DFT results

Formula & Space group & Case & observed & Method & Remark & Result \\
\hline
Y-Mn-Ga compound YMn3Ga9 & C2/m, No. 12 & on the lattice of YMn3Al9 & - & DFT-HSE06 & - & electronic DOS in a window of about ±0.4 eV centered on the Fermi energy 0.319 states/eV per atom; spin polarisation in the vicinity of the Fermi level -25.91 %; maximum local spin moment 3.473 μB \\
hafnium iron germanide HfFe6Ge6 & P6/mmm, No. 191 & -0.8% biaxial strain in the (10-10) plane & unstrained HfFe6Ge6 (P6/mmm): ordered moment 1.9 μB (for Fe, powder neutron diffraction at low temperature) & DFT-PBEsol & - & electronic DOS in a window of about ±0.4 eV centered on the Fermi energy 0.971 states/eV per atom; spin polarisation in the vicinity of the Fermi level -41.16 %; maximum local spin moment 1.320 μB; ⟨σ_∥⟩ (tension positive) -2.889 GPa \\
Sc-Ir-Co compound Sc6IrCo5 & Cmmm, No. 65 & +3% uniaxial strain along [001] & - & HSE12s & - & electronic DOS in a window of about ±0.4 eV centered on the Fermi energy 0.408 states/eV per atom; spin polarisation in the vicinity of the Fermi level -12.14 %; maximum local spin moment 1.606 μB \\
barium tantalum chromium oxide Ba3Ta2CrO9 & P-3m1, No. 164 & -2% uniaxial strain along [0001] & - & DFT-HSE06 & - & electronic DOS in a window of about ±0.4 eV centered on the Fermi energy 0.105 states/eV per atom; spin polarisation in the vicinity of the Fermi level -89.16 %; maximum local spin moment 2.443 μB \\
Mn6C2O & P-421m & - & - & DFT-HSE06 & - & electronic DOS in a window of about ±0.4 eV centered on the Fermi energy 0.305 states/eV per atom; spin polarisation in the vicinity of the Fermi level -25.89 %; maximum local spin moment 3.753 μB \\
Mg-Sc-Hf-Zr compound Mg4Sc6HfZr & I4/mmm, No. 139 & -1% biaxial strain in the (001) plane & - & HLE17 & - & electronic DOS in a window of about ±0.4 eV centered on the Fermi energy 1.256 states/eV per atom \\
Nb-Fe-Co compound NbFe2Co8 & C2/m, No. 12 & +5.4% shear strain between [010] and [100] & - & DFT-PBEsol & - & electronic DOS in a window of about ±0.4 eV centered on the Fermi energy 1.191 states/eV per atom; spin polarisation in the vicinity of the Fermi level -29.44 %; maximum local spin moment 2.419 μB; E_strained − E_unstrained 14.83 meV atom⁻¹; shear stress 8.016 GPa \\
Pd-Cu-Au-In compound PdCu3Au3In5 & P3m1, No. 156 & - & - & DFT-r2SCAN & - & electronic DOS in a window of about ±0.4 eV centered on the Fermi energy 0.341 states/eV per atom \\
Au-Ag-Sn compound Au8AgSn2 & C2/m, No. 12 & -1.5% uniaxial strain along [100], other dimensions held & - & DFT-PBEsol & - & electronic DOS in a window of about ±0.4 eV centered on the Fermi energy 0.289 states/eV per atom; E_strained − E_unstrained 2.126 meV atom⁻¹; axial stress under uniaxial loading (tensile positive) -2.424 GPa \\
HfPdAgAl & P-42m & - & - & DFT-PBEsol & - & electronic DOS in a window of about ±0.4 eV centered on the Fermi energy 0.401 states/eV per atom \\
Sc-In-Al-Ga compound Sc8In2AlGa & Imm2, No. 44 & +4.5% biaxial strain in the (100) plane & - & DFT-PBEsol & - & electronic DOS in a window of about ±0.4 eV centered on the Fermi energy 1.161 states/eV per atom; E_strained − E_unstrained 29.64 meV atom⁻¹; ⟨σ_∥⟩ (tension positive) 4.295 GPa \\
Ag3 Br1 Cl2 Te6 & P1, No. 1 & at 6 GPa & - & DFT-HSE06 & doubtful: the average over energy may be far from the value at the Fermi level itself, and can even change the other way & electronic DOS in a window of about ±0.4 eV centered on the Fermi energy 0.155 states/eV per atom \\
hafnium vanadium germanide Hf4V2Ge5 & Ibam, No. 72 & - & - & r²SCAN+rVV10 & - & electronic DOS in a window of about ±0.4 eV centered on the Fermi energy 0.481 states/eV per atom \\
Ni-Au-Cu-In compound Ni2AuCuIn8 & P422, No. 89 & - & - & HSE12+SOC & - & electronic DOS in a window of about ±0.4 eV centered on the Fermi energy 0.345 states/eV per atom \\
Co2 Fe1 In2 Ir2 Mn1 & I222, No. 23 & - & - & DFT-r2SCAN & - & electronic DOS in a window of about ±0.4 eV centered on the Fermi energy 0.548 states/eV per atom; spin polarisation in the vicinity of the Fermi level -15.13 %; maximum local spin moment 3.628 μB; total energy minus that of the P-4m2 configuration in which 100% of pairs are unlike 33.97 meV atom⁻¹ \\
S5 Te3 V2 W2 & Pm, No. 6 & -0.75% biaxial strain in the (100) plane & - & DFT (LDA) & - & electronic DOS in a window of about ±0.4 eV centered on the Fermi energy 0.556 states/eV per atom \\
PdSe2 (palladium diselenide) & Pa-3, No. 205 & at 2 GPa & - & AM05 & - & electronic DOS in a window of about ±0.4 eV centered on the Fermi energy 0.556 states/eV per atom \\
As2 B3 N1 & P3m1, No. 156 & - & - & DFT-PBEsol & - & electronic DOS in a window of about ±0.4 eV centered on the Fermi energy 0.045 states/eV per atom \\
Zr-Co-Cu compound Zr8Co3Cu & C222, No. 21 & - & - & vdW-DF2 & - & electronic DOS in a window of about ±0.4 eV centered on the Fermi energy 1.362 states/eV per atom \\
PtPdCo6Si4 & Pm & - & - & r²SCAN+rVV10 & - & electronic DOS in a window of about ±0.4 eV centered on the Fermi energy 0.480 states/eV per atom; spin polarisation in the vicinity of the Fermi level -35.83 %; maximum local spin moment 1.348 μB \\
Mo3VS8 & Pmm2 & - & - & DFT (LDA) & - & electronic DOS in a window of about ±0.4 eV centered on the Fermi energy 0.298 states/eV per atom \\
UGa & Cmmm & started as Cmmm & - & DFT-PBEsol & doubtful & electronic DOS in a window of about ±0.4 eV centered on the Fermi energy 1.951 states/eV per atom; spin polarisation in the vicinity of the Fermi level 2.45 %; maximum local spin moment 1.227 μB \\
WMo15 & Pm-3m & - & - & optB86b-vdW & - & electronic DOS in a window of about ±0.4 eV centered on the Fermi energy 0.661 states/eV per atom \\
Nb-Pt compound Nb6Pt7 & R-3m, No. 166 & - & - & DFT-HSE06 & - & electronic DOS in a window of about ±0.4 eV centered on the Fermi energy 0.680 states/eV per atom \\